Calculated properties

MS-B86bl gives Nb7Mo (space group P4/mmm) (+1.5% biaxial strain in the (110) plane, other dimensions held) a density of states within about 0.2 eV of the Fermi level of 1.365 states/eV per atom.
r²SCAN predicts that VNb$_{2}$Cr$_{2}$N$_{5}$ (vanadium niobium chromium nitride) (space group Imm2, No. 44) has a density of states within about 0.2 eV of the Fermi level of 0.381 states/eV per atom, a spin polarisation near the Fermi level of -8.34 % and a largest spin moment on one atom of 2.669 μB.
r²SCAN gives intermetallic Ca$_{2}$PtNi$_{3}$ (space group R$\bar{3}$m, No. 166) a density of states within about 0.2 eV of the Fermi level of 0.848 states/eV per atom, a shear modulus (Hill average) of 50.45 GPa, a Young's modulus (Hill average) of 132.0 GPa, an elastic constant C11 of 178.8 GPa, an elastic constant C12 of 76.46 GPa and an elastic constant C13 of 82.58 GPa.
mBEEF gives USAs (space group P4/nmm, No. 129) a density of states within about 0.2 eV of the Fermi level of 0.733 states/eV per atom, a spin polarisation near the Fermi level of 79.77 % and a largest spin moment on one atom of 2.545 μB. In experiments on it, the ordered moment is 1.24 μB (for U, 4 K, neutron powder diffraction).
WC gives CrSi2-type WAl$_{2}$ (at 6 GPa) a density of states within about 0.2 eV of the Fermi level of 0.721 states/eV per atom.
HSE06 predicts that intermetallic PdAu$_{4}$Ag (space group F$\bar{4}$3m, No. 216) has a density of states within about 0.2 eV of the Fermi level of 0.226 states/eV per atom.
WC predicts that Heusler ZrCo$_{2}$Sn (space group Fm$\bar{3}$m, No. 225) has a density of states within about 0.2 eV of the Fermi level of 0.305 states/eV per atom, a mean Fermi velocity of 3.574 10⁵ m/s, a spin polarisation near the Fermi level of 55.10 % and a largest spin moment on one atom of 1.083 μB.
LDA+SOC gives intermetallic TaPd (space group P4/nmm, No. 129) (-1.5% biaxial strain in the (001) plane) a density of states within about 0.2 eV of the Fermi level of 0.594 states/eV per atom and a mean Fermi velocity of 4.202 10⁵ m/s.
HSE06 predicts that Mn$_{2}$MoS$_{2}$Se$_{4}$ (space group P3m1, No. 156) has a density of states within about 0.2 eV of the Fermi level of 0.174 states/eV per atom, a spin polarisation near the Fermi level of 99.92 % and a largest spin moment on one atom of 3.776 μB.
AM05 gives Ni2V2Si3Ge (space group P4mm) a density of states within about 0.2 eV of the Fermi level of 0.685 states/eV per atom.
r²SCAN predicts that Zn$_{4}$Bi$_{2}$O (zinc bismuth oxide) (space group I4/mmm, No. 139) has a density of states within about 0.2 eV of the Fermi level of 0.268 states/eV per atom.
r²SCAN gives intermetallic Cr$_{3}$Co$_{7}$ (space group C2/m, No. 12) (on the lattice of Cr3Ir7) a density of states within about 0.2 eV of the Fermi level of 0.874 states/eV per atom, a spin polarisation near the Fermi level of 39.75 % and a largest spin moment on one atom of 3.106 μB.
LAK predicts that LaCdIn (space group P63mc) has a density of states within about 0.2 eV of the Fermi level of 0.130 states/eV per atom.
LDA predicts that Al$_{4}$N$_{2}$AsSb (space group Pmm2, No. 25) has a density of states within about 0.2 eV of the Fermi level of 0.219 states/eV per atom.
LAK gives TiMoReTe$_{6}$ (titanium molybdenum rhenium telluride) (space group P3m1, No. 156) (remark: doubtful) a density of states within about 0.2 eV of the Fermi level of 0.327 states/eV per atom.
r²SCAN predicts that Ba2RuCoO6 (space group Fm-3m) has a density of states within about 0.2 eV of the Fermi level of 0.647 states/eV per atom, a spin polarisation near the Fermi level of -1.19 % and a largest spin moment on one atom of 2.947 μB.
WC gives Zr$_{5}$Te$_{4}$ (zirconium telluride) (space group I4/m, No. 87) (-4.5% biaxial strain in the (001) plane) a density of states within about 0.2 eV of the Fermi level of 0.594 states/eV per atom.
SCAN predicts that ordered W0.5Mo0.5PSb (space group Cm, No. 8) has a density of states within about 0.2 eV of the Fermi level of 0.186 states/eV per atom.
r²SCAN predicts that Ni$_{3}$C (nickel carbide) (space group P6$_{3}$22, No. 182) (+2.25% biaxial strain in the (10-10) plane, other dimensions held) has a density of states within about 0.2 eV of the Fermi level of 0.632 states/eV per atom and a mean in-plane stress, positive in tension of 9.928 GPa.
MS2 predicts that SnTe (tin telluride) (space group Pm$\bar{3}$m, No. 221) has a density of states within about 0.2 eV of the Fermi level of 0.661 states/eV per atom and a mean Fermi velocity of 8.869 10⁵ m/s.
PBEsol gives intermetallic TaVCo$_{3}$Cu (space group R3m, No. 160) a density of states within about 0.2 eV of the Fermi level of 1.250 states/eV per atom.
r²SCAN gives RuPd$_{2}$NiSi$_{4}$ (ruthenium palladium nickel silicide) (space group Pm, No. 6) (+1% uniaxial strain along [010], other dimensions held) a density of states within about 0.2 eV of the Fermi level of 0.227 states/eV per atom, an energy relative to the unstrained cell of 0.882 meV/atom and a uniaxial stress, positive in tension of 2.029 GPa.
AM05 gives YSi$_{2}$ (yttrium silicide) (space group P6/mmm, No. 191) (+1.12% shear strain between [1-100] and [11-20]) a density of states within about 0.2 eV of the Fermi level of 0.579 states/eV per atom and a mean Fermi velocity of 6.980 10⁵ m/s.
HSE06 predicts that intermetallic La$_{4}$Ag$_{3}$Au (space group P4/mmm, No. 123) (at 2 GPa) has a density of states within about 0.2 eV of the Fermi level of 0.598 states/eV per atom.